Simulation summary

Compound, Symmetry, Case, Functional, Remark, Result, measured
L12 TaIr3, Pm-3m, -, PBEsol, -, volume per atom 14.7 A^3/atom, volume = 14.67 Å³/atom (diffraction)
KYTi2O6, Amm2, -, PBE, -, volume per atom 12.1 A^3/atom, -
Ge2InSbTe5, Cm, -, TASK, doubtful, electron band mass 0.34 m0, -
AlB2N3, C2/m, P = 1 GPa, r2SCAN+rVV10, -, lattice constant a 13.29 Å; lattice parameter b 2.648 Å; unit cell dimension c 8.223 Å; ρ_calc 2.498 g/cm^3; average nearest-neighbor distance ⟨dNN⟩ 1.492 Å; minimum distance from N to its nearest neighbors 1.417 Å, -
ordered WSe1.5S0.5, -, "freestanding sheet, -2% in-plane biaxial strain", PBE, -, lowest q = 0 optical phonon frequency ν_opt (minus sign if imaginary) 102.7 cm^-1, -
MoTe2, -, freestanding sheet, PET-MAD-S 1.6 (machine-learned potential), -, heat of formation -0.29 eV/atom, -
GeC, R-3m, cell parameters taken from SiC, PBE, -, second-order elastic constant C44 92.46 GPa, -
ScY2Al2N5, R3m, -, PBE, -, harmonic mean of the directional hole effective masses 2.489 m0, -
hexagonal CsCdBr3, -, -, PBE, -, volume per atom 37.3 A^3/atom, "CsCdBr3 (P63mc): volume = 34.87 Å³/atom (293 K, diffraction)"
CsNaH2O2, Pm, -, PBE+D3(BJ), -, calculated direct band gap 2.679 eV, -
B2NP, R3m, -, GFN1-xTB (tight binding), without LO-TO splitting, top zone-centre optical mode 953 cm^-1, -
RhCo, P4/mmm, -, PBEsol, -, average DOS within approximately ±0.4 eV of the Fermi level 1.589 states/eV per atom; spin polarisation in the vicinity of the Fermi level -13.73 %; maximum local spin moment 1.715 μ_B, -
Mg4As2Se, P4/mmm, -, r2SCAN, -, calculated electronic band gap 0.00 eV, -
Ta5O12, C2, -, PBEsol, -, average DOS within approximately ±0.4 eV of the Fermi level 0.260 states/eV per atom, -
GeZn2O3, P6_3mc, -, r2SCAN, -, harmonic mean of the directional hole effective masses 0.793 m0, -
alpha-BeCl2, -, -, MACE-MPA-0+D3(BJ) (machine-learned potential), -, volume per atom 22.6 A^3/atom, volume = 22.58 Å³/atom (diffraction)
ordered PdSe1.5S0.5, P2_1, "ε_[010] = +1%, uniaxial", PBEsol, -, calculated electronic band gap 0.00 eV, -
CsSnI2Br, Imma, Imma order, SevenNet-0+D3(BJ) (machine-learned potential), -, transverse elastic wave velocity in the polycrystal 1.350 km/s; Debye temperature ΘD from the average sound velocity 127.1 K, -
In2Ga2SSe3, -, "freestanding sheet, +1.5% in-plane biaxial strain", PBE, doubtful, harmonic mean of the directional hole effective masses 2.542 m0, -
Mo5Ag2, Fmmm, (001)-plane biaxial strain: -1.5%, r2SCAN, -, lattice constant a 3.135 Å; lattice parameter b 4.265 Å; unit cell dimension c 33.06 Å; ρ_calc 10.45 g/cm^3; average nearest-neighbor distance ⟨dNN⟩ 2.646 Å; minimum distance from Ag to its nearest neighbors 2.646 Å, -
Ir4Cd, R-3m, "+1.5% biaxial strain in the (0001) plane, other dimensions held", PBEsol, -, average DOS within approximately ±0.2 eV of the Fermi level 0.938 states/eV per atom; total energy per atom referenced to zero strain 14.47 meV per atom; average in-plane stress (tensile positive) 10.09 GPa, -
PbSnF4, C222_1, -, r2SCAN, -, largest Sn–ligand distance in the first coordination shell 2.281 Å, -
Mo2CrN3, Cmc2_1, (001)-plane biaxial strain: -1.2%, PET-OMat-S (machine-learned potential), -, volume per atom 9.4 A^3/atom, -
YAlO3, R32, "ε_[1-100] = +1.2%, uniaxial", WC, -, electron band mass 0.47 m0, -
Na3Cl2I, P-3m1, -, PBE, -, volume per atom 26.7 A^3/atom, -
Mg2HfGeO6, R3, (0001)-plane biaxial strain: +1.5%, PET-OMat-S+D3(BJ) (machine-learned potential), -, total energy per atom referenced to zero strain 6.024 meV per atom; average in-plane stress (tensile positive) 5.809 GPa, -
RuAl2, I4/mmm, "uniaxial strain ∥ [100]: +2%, transverse dimensions constant", PBEsol, without LO-TO splitting, top zone-centre optical mode 442 cm^-1, -
BaFe2HfO6, R32, -, r2SCAN, -, magnetic moment 1.00 Bohr magnetons per atom, -
YAl2N3, Cmc2_1, "uniaxial strain ∥ [010]: +2%, transverse dimensions constant", SevenNet-0+D3(BJ) (machine-learned potential), -, total energy per atom referenced to zero strain 3.703 meV per atom; stress along the uniaxial loading direction (positive for tension) 4.757 GPa, -
TaSbBr, R3m, P = 1 GPa, rev-vdW-DF2, -, calculated electronic band gap 0.00 eV, -
La2Ge, P6_3/mmc, -, PET-OMat-S (machine-learned potential), -, bulk modulus B0 50 GPa, -
Mn3Fe3Sn2, P-6m2, -, LDA, -, magnetic moment 1.29 Bohr magnetons per atom, -